DFT results

At the GLLB-SC level, alpha-boron (uniaxial [1-100] strain of -0.75%) shows a calculated smallest direct gap of 2.391 eV. Experiment gives B (amorphous) a smallest direct gap of 2.08 eV (298 K, onset of direct absorption, tentative assignment, 0.37 um film, optical absorption).
According to r²SCAN+D3(BJ), RbCsF2 (space group R-3m) has a formation energy of -2.90 eV/atom.
At the DFT (r2SCAN) level, Ti2Hf2N3 (space group R3m) (remark: doubtful: it includes the strain energy of another functional's geometry) shows a formation energy of -1.63 eV/atom.
According to MACE-MPA-0 (machine-learned potential), NbMnN (space group I-4m2) has a shear modulus (Hill average) of 78.22 GPa, a Young's modulus (Hill average) of 192.6 GPa, an elastic constant C11 of 318.6 GPa, an elastic constant C12 of 110.3 GPa, an elastic constant C13 of 61.63 GPa and an elastic constant C33 of 118.7 GPa.
According to DFT-PBEsol, TiSn2Pb3O9 (space group Pm) (-0.8% isotropic strain within the (001) plane) has a mean electron effective mass of 0.43 m_e.
At the DFT (LDA) level, Al4PAs3 (space group Pmm2) (remark: doubtful: it includes the strain energy of another functional's geometry) shows an energy relative to the I-42m order of 0.702 meV/atom.
According to DFT-PBE, hexagonal tungsten(VI) oxide (space group P6/mmm) has a formation energy of -2.12 eV/atom. In the lab, WO3 (yellow, P21/c) shows a formation enthalpy of -200.8 kcal/mol (298 K).
According to DFT (LDA), a nanosheet of cadmium chloride (CdCl2) has a calculated smallest direct gap of 3.717 eV.
According to DFT (r2SCAN), Pb2Cs2Cl3Br3 (space group P-4m2) (under 1 GPa) has a mean electron effective mass of 0.24 m_e.
At the MACE-MPA-0 (machine-learned potential) level, MoSeTe (space group P-6m2) (P-6m2 order with 7% unlike pairs) (remark: doubtful: it includes the strain energy of another functional's geometry) shows an energy relative to the P-6m2 order with 0% unlike pairs of 1.641 meV/atom.
According to DFT (r2SCAN), Al2Cu2Pt (space group R3m) has a density of states within about 0.2 eV of the Fermi level of 0.373 states/eV per atom.
According to DFT (r2SCAN), tungsten dinitride (WN2) (space group P-6m2) (uniaxial [1-100] strain of -1%) (remark: without LO-TO splitting) has a highest zone-center phonon frequency of 1087 cm-1.
According to DFT-PBE, HZO (HfZrO4) (space group Pc) (under biaxial strain of -2.4% in the (001) plane, other dimensions fixed) has an energy relative to the unstrained cell of 21.94 meV/atom and a mean in-plane stress, positive in tension of -12.41 GPa.
According to HSEsol, GaInSc2S6 (space group R3) has a calculated smallest direct gap of 2.457 eV.
At the DFT-PBE level, zinc telluride (ZnTe) (uniaxially strained by +1.6% along [001], zero transverse strain) shows a mean distance to the nearest neighbour of 2.691 Å, a shortest distance from Te to its first shell of neighbours of 2.691 Å and a longest distance from Te to its first shell of neighbours of 2.691 Å.
According to LDA (VWN), Cd2RhMn (space group Fm-3m) (under 3 GPa) has a density of states within about 0.2 eV of the Fermi level of 0.618 states/eV per atom, a mean Fermi velocity of 4.421 10⁵ m/s, a spin polarisation near the Fermi level of -31.10 % and a largest spin moment on one atom of 3.616 μB.
According to PET-MAD-S 1.6 (machine-learned potential), NbV2CN2 (space group Pm) has a formation energy of -0.84 eV/atom.
At the DFT-PBEsol level, ScGaN2 (space group P4/mmm) (on the lattice of ScAlN2) shows a lowest optical phonon at the zone centre (negative if imaginary) of 151.5 cm⁻¹.
According to DFT-PBEsol, a nanosheet of Ge2Sb2S5 has a formation energy of -0.28 eV/atom.
At the DFT-PBE level, RuHfSr2O6 (space group I4/m) (uniaxial [110] strain of -1.2%) shows a density of states within about 0.2 eV of the Fermi level of 0.280 states/eV per atom, a spin polarisation near the Fermi level of -98.80 %, a largest spin moment on one atom of 1.400 μB, an energy relative to the unstrained cell of 1.829 meV/atom and a uniaxial stress, positive in tension of -3.435 GPa.
According to DFT-PBEsol, TiHf3C4 (space group Pmmm) (+2% isotropic strain within the (001) plane) has a lattice constant a of 3.274 Å, a lattice constant b of 4.632 Å, a lattice constant c of 6.351 Å, a density of 10.89 g/cm³, a mean distance to the nearest neighbour of 2.268 Å and a shortest distance from C to its first shell of neighbours of 2.244 Å.
According to MACE-MPA-0 (machine-learned potential), SnGeTe4 (space group P-3m1) (remark: doubtful: it includes the strain energy of another functional's geometry) has a formation energy of -0.07 eV/atom.
According to DFT-PBEsol, rock-salt strontium telluride (space group Fm-3m) has a mean electronic relative permittivity of 6.232, a long-wavelength refractive index (mean over directions) of 2.496 and a birefringence (extraordinary less ordinary index) of 0.000. When it is measured, the refractive index is 2.367 (at 656 nm).
According to DFT-PBE, MnRh (space group Pm-3m) has a density of states within about 0.2 eV of the Fermi level of 0.818 states/eV per atom, a spin polarisation near the Fermi level of 79.68 %, a shear modulus (Hill average) of 85.90 GPa, a Young's modulus (Hill average) of 223.0 GPa, an elastic constant C11 of 266.3 GPa and an elastic constant C12 of 142.5 GPa.
According to SCAN, Pb6C5Ge (space group Pmm2) has a calculated band gap of 0.00 eV.
At the r²SCAN+rVV10 level, vanadium diselenide (VSe2) (space group P-3m1) (+2.25% isotropic strain within the (0001) plane) shows a net magnetic moment of 0.00 μB/atom.
At the DFT-PBE level, LiCaAlP2 (space group Pmmm) (-1.5% biaxial strain in the (001) plane) shows a lattice constant a of 3.759 Å, a lattice constant b of 4.936 Å, a lattice constant c of 6.445 Å, a density of 1.888 g/cm³, a mean distance to the nearest neighbour of 2.564 Å and a shortest distance from Al to its first shell of neighbours of 2.449 Å.
According to SevenNet-0 (machine-learned potential), tantalum carbide (TaC) (space group P-62m) has a volume of 12.1 Å³/atom. In the lab, TaC (Fm-3m) shows a volume of 11.04 Å³/atom (diffraction).
According to SevenNet-l3i5 (machine-learned potential), Gd2O3 (space group P6/mmm) has an energy relative to the P-3m1 structure of 169.5 meV/atom.
At the DFT-PBEsol level, W3Ta4ZrC8 (space group R3m) (-1.6% isotropic strain within the (0001) plane) shows a volume of 10.7 Å³/atom.
At the DFT-PBEsol level, C14 Laves phase Fe2Ti (space group P63/mmc) (-1% isotropic strain within the (11-20) plane) shows a lattice constant a of 4.611 Å, a lattice constant c of 7.551 Å, a density of 7.548 g/cm³, a mean distance to the nearest neighbour of 2.407 Å, a shortest distance from Ti to its first shell of neighbours of 2.690 Å and a longest distance from Ti to its first shell of neighbours of 2.858 Å. Experiment gives unstrained Fe2Ti (MgZn2 type Laves phase, P63/mmc) a = 4.786, c = 7.799 Å.
According to DFT-PBEsol, NiTiGe half-Heusler (remark: without LO-TO splitting) has a highest zone-center phonon frequency of 289 cm-1.